Task: estimate the MACE-MPA-0 (machine-learned potential) result for VTi3Si8 [Pmm2].
Answer: volume 14 Å³/atom

Q: What does PBE+D3(BJ) give for AuVO2 [R-3m] (+2.25% uniaxial strain along [0001])?
A: The volume is 14 Å³/atom.

When unstrained WO3 (P21/c) is measured, the volume is 13.24 Å³/atom (diffraction).
Q: What does PET-OMat-S (machine-learned potential) give for WO3 [Pm-3m] (-0.75% biaxial strain in the (001) plane)?
A: The volume is 14 Å³/atom.

Task: estimate the DFT-LDA result for SnGeSi2O8 [Cmm2].
Answer: calculated smallest direct gap 2.476 eV

Q: What does DFT (PBEsol) give for ordered Si0.5Ge0.5 [I-4m2] (under 2 GPa pressure)?
A: The volume is 16 Å³/atom.

In the lab, SiC (alpha, wurtzite, P63mc) shows an electron mass of 0.6 m_e (300 K).
Q: What does DFT (r2SCAN) give for 21R-SiC?
A: The electron effective mass is 0.49 m_e.

Task: estimate the DFT-LDA result for ordered NaBr0.75Cl0.25 [Pm-3m] (under 0.5 GPa pressure).
Answer: electron effective mass 0.31 m_e

Q: What does PET-OMat-S (machine-learned potential) give for GeSi7C8 [P3m1]?
A: The elastic constant C44 is 151.2 GPa.